First-principles data

* SnCSi2O8 [C2], -2.25% biaxial strain in the (001) plane: PBE E(ε) − E(0) 3.120 meV per atom, average in-plane stress (σxx + σyy)/2 (tensile > 0) -1.402 GPa
* InGaZnO4 [R3m], +1% biaxial strain in the (0001) plane: PBEsol strain perpendicular to the (0001) plane -0.976 %
* HfTiS₂Se₂, two-dimensional structure: r2SCAN electron affinity 5.46 eV
* RuCoIr [P3m1]: MACE-MPA-0 (machine-learned potential) (remark: not the ground state) bulk modulus B0 287 GPa
* AlBN2 [P-6m2]: PBE+D3(BJ) (remark: doubtful) lowest optical-branch frequency at the BZ center (negative for an imaginary mode) -79.82 cm⁻¹
* Na₂YTe₂F [Cmmm]: PBEsol volume per atom 27.8 Å^3/atom
* VNbO₄ [Cmmm], at a pressure of 10 GPa: r2SCAN net magnetization 0.33 Bohr magnetons per atom
* CuTe₂I [P2₁/c]: HSE06 calculated smallest valence-to-conduction band gap at the same k-point 1.627 eV [lab value: optical gap = 1.2 eV (single crystal, 298 K, spectral reflectance)]
* Zn₃HgS₂Se₂ [Pmm2], lattice fixed to that of Cd₃HgS₂Se₂: PBE mean nearest-neighbor separation 2.575 Å, average Zn-site bond length (4 nearest neighbors) 2.587 Å
* BrF₃ [Cmc2₁]: SCAN CBM effective mass 1.42 m_e
* GaAl₂N₃ [Cm], -3.6% [100] uniaxial strain: PBE volume per atom 10.8 Å^3/atom
* CrRuCoGa [P-43m]: PBE unit-cell edge length a 5.871 Å
* BaCd₂PAs [P4mm]: PET-OMat-S+D3(BJ) (machine-learned potential) lowest optical-branch frequency at the BZ center (negative for an imaginary mode) 54.07 cm⁻¹
* Sb2AsPO10 [C2], +0.75% uniaxial strain along [001]: HSE06@PBE calculated band gap 3.74 eV
* Ruddlesden–Popper Sr₃Ti₂O₇, -2.4% [110] uniaxial strain: PBE unit-cell edge length a 3.901 Å, c-axis lattice parameter 20.64 Å, ρ 4.976 g/cm³, mean nearest-neighbor separation 2.119 Å, minimum first-shell distance around Sr 2.511 Å, maximum distance from Sr to its first-shell neighbors 2.805 Å [lab value: unstrained Sr3Ti2O7 (I4/mmm): a = 3.899, c = 20.31 Å (X-ray and neutron powder diffraction)]
* InGaS₃ [R3̄]: PBE volume per atom 20.7 Å^3/atom
* W₅MoN₆ [P6̄m2], at a pressure of 20 GPa: PBE unit-cell edge length a 2.819 Å, c-axis lattice parameter 17.19 Å, ρ 15.43 g/cm³, mean nearest-neighbor separation 2.159 Å, minimum first-shell distance around W 2.135 Å, maximum distance from W to its first-shell neighbors 2.176 Å
* rocksalt CsF [Fm3̄m]: PBE calculated band gap 5.57 eV [lab value: band gap = 9.9 eV]
* GeSiO₄ [Cmmm], -1.5% [100] uniaxial strain: PET-MAD-S 1.6+D3(BJ) (machine-learned potential) volume per atom 8.4 Å^3/atom
* PtSb₂ [I4/mmm]: rSCAN N(E) within ~0.2 eV of EF 0.399 states/eV per atom, average band velocity magnitude at EF 7.856 10⁵ m/s
* Mg₂Cu₅ [I4/mmm], (001) plane strained biaxially by +3%, remaining dimensions unchanged: PET-MAD-S 1.6 (machine-learned potential) E(ε) − E(0) 13.30 meV per atom, average in-plane stress (σxx + σyy)/2 (tensile > 0) 4.911 GPa
* LuTaO4 [P2/c], on the lattice of GdTaO4: PBEsol mean nearest-neighbor separation 1.993 Å, average Lu-site bond length (8 nearest neighbors) 2.395 Å
* Ti₅VC₆ [C2/m]: PBEsol volume per atom 9.7 Å^3/atom
* Ti₄CN₃ [C2/m], -0.8% [100] uniaxial strain: LDA volume per atom 9.2 Å^3/atom
* Ruddlesden-Popper Sr₂MoO₄: SCAN N(E) within ~0.2 eV of EF 0.330 states/eV per atom
* Ba2LaIrO6 [R-3], +2.4% biaxial strain in the (0001) plane, other dimensions held: revPBE N(E) within ~0.2 eV of EF 0.388 states/eV per atom, degree of spin polarisation around EF -93.65 %, largest local spin magnetic moment μ_spin 1.151 Bohr magnetons
* HgCl [I4/mmm]: r2SCAN+D3(BJ) formation energy per atom -0.71 eV per atom [lab value: formation enthalpy = -265.37 kJ/mol for Hg2Cl2 (calomel, 298 K)]
* Cr₂HfZrN₄ [P2/m]: PET-OMat-S (machine-learned potential) formation energy per atom -1.12 eV per atom
* Ga₂AlAs₃ [I4̄m2]: PW91 (remark: doubtful: it includes the strain energy of another functional's geometry) formation energy per atom -0.40 eV per atom
* Mg2Cd4S3Se3 [P3m1]: PBEsol formation energy per atom -0.82 eV per atom
* HfTi₂N₃ [Immm]: r2SCAN+rVV10 (remark: doubtful: it includes the strain energy of another functional's geometry) formation energy per atom -2.04 eV per atom
* EuIn₂As₂ [P6₃/mmc], ε = +2% along [11̄00], all other strain components zero: PBEsol calculated band gap 0.00 eV [lab value: EuIn2As2 (P63/mmc): band gap = 0.1 eV (doped, infrared interband onset)]